r²SCAN gives NbW<sub>4</sub> in I4/mmm a density of states N(E) averaged over approximately E<sub>F</sub> ± 0.2 eV of 0.317 states/eV per atom. GGA-PBE gives a (010) slab of ordered LiCl<sub>0.75</sub>Br<sub>0.25</sub> in C2/m (5.5 Å thin film) (remark: doubtful: it includes the strain energy of another functional's geometry) a surface energy per unit area of 0.4 J/m^2. revPBE predicts that a (010) slab of MgLa<sub>2</sub>TiO<sub>6</sub> in P2<sub>1</sub>/c (8.4 Å thin film) has a calculated VBM–CBM gap of 3.0 eV. MS2 predicts that a freestanding sheet of Janus PtSSe (5L) (remark: doubtful) has a density of states N(E) averaged over approximately E<sub>F</sub> ± 0.2 eV of 0.121 states/eV per atom. LDA predicts that a (11-20) slab of ordered In<sub>0.5</sub>Al<sub>0.5</sub>Sb in R3m (4.5 Å thin film) has an ionization energy of 5.1 eV. PBE+D3(BJ) gives a sheet of Sb4S3Se3 in Pmn21 (2 layers) a hole eff. mass (directional harmonic avg.) of 0.605 mₑ. r²SCAN gives Au<sub>9</sub>HgSn<sub>2</sub> in C2 a density of states N(E) averaged over approximately E<sub>F</sub> ± 0.4 eV of 0.275 states/eV per atom. rev-vdW-DF2 predicts that a freestanding sheet of graphite (carbon) in P6<sub>3</sub>/mmc (2L) (remark: doubtful) has a work function Φ of 4.5 eV. As measured, C (graphene monolayer, P63/mmc) has a work function of 4.63 eV (monolayer, ultraviolet photoelectron spectroscopy). HSE06@PBE gives an atomically thin sheet of Mo4TeSeS6 a calculated VBM–CBM gap of 2.1 eV. AM05 predicts that Tl<sub>Hg</sub> in MnHg<sub>2</sub>S<sub>3</sub> in I-4m2 (1 in every 8 substituted) has a calculated occupied-unoccupied gap of 0.000 eV. GGA-PBE gives Pb<sub>In</sub> (site 4 of 7) in In<sub>7</sub>As<sub>2</sub>Sb<sub>5</sub> in R3m (14.3% Pb-doped) a length of lattice vector a of 4.667 Å, a unit-cell parameter c of 79.14 Å, a mean dopant–neighbour distance over the 4 closest atoms of 2.875 Å and a volume change per atom of 2.930 %. LAK predicts that Sb<sub>Se</sub><sup>×</sup> (6-fold site) in BiSbSeTe<sub>2</sub> in Cm (supercell of 30 atoms) has a calculated largest gap near E<sub>F</sub> of 0.338 eV and a calculated occupied-unoccupied gap of 0.000 eV. GGA-PBE predicts that a (10-10) slab of α-gallium mononitride (11.2 Å thin film) has an average nearest-neighbour interatomic distance of 1.911 Å, a slab thickness between the outermost nuclei of 9.275 Å and a minimum atomic pair distance r<sub>min</sub> of 1.829 Å. GGA-PBEsol gives a (10-10) surface slab of nickel monoarsenide (roughly 9 Å in thickness, outermost As sites occupied by Bi) a density of states N(E) averaged over approximately E<sub>F</sub> ± 0.2 eV of 0.732 states/eV per atom. GGA-PBE gives the (100) surface of ZrTiO4 in C2/m (10.1 Å film) an ionization energy of 5.9 eV. LDA gives SnGeSi4 in Imm2 a calculated direct band gap of 0.400 eV.